Simulation summary

In the lab, GaAs (F-43m) shows a volume of 22.59 Å³/atom (diffraction). According to DFT (PBE), zinc-blende gallium arsenide has a V/N of 24 Å³/atom.